Calculations on scheelite-type BaMoO₄ with r2SCAN+rVV10 yield an average volume per atom of 16 Å³/atom. In experiments on it, the volume is 16.67 Å³/atom (298 K, diffraction).

Calculations on In₈Te₃Se₁₆S (#87) with r2SCAN+rVV10 yield a formation energy from the elements of -0.5 eV atom⁻¹.

With DFT-r2SCAN, we obtain for SrAcIn₂ (#225) a bulk elastic modulus of 38 GPa.

With DFT-r2SCAN, we obtain for the (112) surface plane of Ti₅Al₂ (#12) a workfunction of 4.3 eV.

Calculations on AgBe16Sn15As32 (P-4) with DFT-r2SCAN yield a bulk elastic modulus of 68 GPa.

Calculations on alpha-PbGe₄O₉ with DFT-HSE06 yield a calculated energy gap of 5.1 eV.

With DFT-r2SCAN, we obtain for Bi₅Cu₄S₁₀ (#12) a formation energy from the elements of -0.4 eV atom⁻¹.

Calculations on PbPa₁₅N₁₆ (#229) with DFT-PBEsol yield a bulk elastic modulus of 225 GPa.

With r2SCAN+rVV10, we obtain for Bi8MgGe7Se20 (Cm) (no spin) a formation energy from the elements of -0.4 eV atom⁻¹.

With r2SCAN+U, we obtain for Na12Co4SiO4(CO3)4(PO4)3 (P1) a theoretical density of 3.12 g cm⁻³ and a ΔE vs. competing phases of 16 meV atom⁻¹.

With r2SCAN+rVV10, we obtain for Cd₃TeSe₂ (#36) a theoretical density of 5.68 g cm⁻³, a ΔE vs. competing phases of 6 meV atom⁻¹ and a cohesion energy of 2.62 eV atom⁻¹.

Calculations on NaCu₆In₆ (#71) with DFT-r2SCAN yield an average volume per atom of 17 Å³/atom.

Calculations on CuAuAl₂O₄ (#187) with DFT-r2SCAN yield a shear modulus μ of 82 GPa and a Young modulus of 216 GPa.

Calculations on Ti₆ON₂ (#162) with r2SCAN+rVV10 yield a shear modulus μ of 103 GPa and a Young modulus of 264 GPa.

With the study of a defect (r2SCAN+rVV10, against HSE06's band edges), we obtain for a Sc-for-Si substitution in SiSeS (#14) a formation energy of the defect with the Fermi level at mid-gap, under growth conditions that favour it of 1.28 eV.

Calculations on Sr₃Al₂O₆ (#1) with DFT-r2SCAN yield a self-trapped hole (STH) binding energy of 1.14 eV and a STH level depth of 2.65 eV.

With DFT-r2SCAN, we obtain for ZnHf₄N₃ (#194) a shear modulus μ of 116 GPa and a Young modulus of 292 GPa.

Calculations on Sr₂₃CaSn₄O₃₂ (#65) with r2SCANh yield a net magnetization of 0.0 μB per atom.

Calculations on orthorhombic InVO₄ with r2SCAN+U yield a theoretical density of 4.69 g cm⁻³ and a ΔE vs. competing phases of -44 meV atom⁻¹. Experiment gives InVO4 (phase not stated) a density of 4.61 g/cm³ (crystalline phase).

With DFT-r2SCAN, we obtain for SrZn₄ (#63) a theoretical density of 5.79 g cm⁻³, a ΔE vs. competing phases of 16 meV atom⁻¹, a cohesion energy of 1.77 eV atom⁻¹ and an electronic DOS g(EF) of 0.50 per eV per atom.

Calculations on Al₂TeS₅ (#1) with r2SCAN+rVV10, without spin-orbit coupling, averaged at 300 K, over all directions yield an average hole effective mass of 3.07 m₀.

With DFT-r2SCAN, we obtain for Ti8ON4 (R-3m) a calculated energy gap of 0.0 eV.

Calculations on Mg₂Ge₃O₈ (#12) with TASK yield a calculated difference between the minimum direct gap and the fundamental gap with the TASK functional of 0.31 eV.

Calculations on the (100) surface plane of Tb₄GaS₃ (#221) with RPBE yield a DFT (RPBE) adsorption energy for N* of 0.13 eV.